According to PBEsol, Ba2Sr2Sb2O (I4/mmm) has a calculated energy gap of 0.42 eV. At the GW (G₀W₀@HSE06) level, cinnabar-type HgSe (P3221) (+3.6% shear strain between [11-20] and [1-100]) shows a calculated energy gap of 1.70 eV. As measured, unstrained HgSe (F-43m) has a band gap of 0.0 eV (zero-gap material). According to optB88-vdW, Al4BAs3Sb2 (Cm) has a calculated energy gap of 0.80 eV. According to r²SCAN, Sb4S3Se2Te (P3m1) has a calculated energy gap of 0.50 eV. At the PBEsol+SOC level, Y2TiIrSi2 (P-4m2) shows a calculated energy gap of 0.00 eV. At the MS2 level, SrIrAlO6 (P-31c) shows a calculated energy gap of 0.00 eV. At the AM05 level, Ge4SnSTe2Se2 (C2/m) shows a calculated energy gap of 0.16 eV. According to vdW-DF3-opt2, K2SCl4I2 (I4/mmm) has a calculated energy gap of 0.90 eV. At the HSE06 level, MgCuSTe (P4/mmm) (at 4.5 GPa) shows a calculated energy gap of 0.00 eV. At the HSE06 level, CaTeF6 (C2/m) shows a calculated energy gap of 5.74 eV. According to HSE06, ZrNb3Se8 (R-3m) (on the lattice of ZrTi3Se8) has a calculated energy gap of 0.00 eV. At the PBEsol level, SrAl2O4 (P21) shows a calculated energy gap of 4.18 eV. Experiment gives it a band gap of 6.5 eV.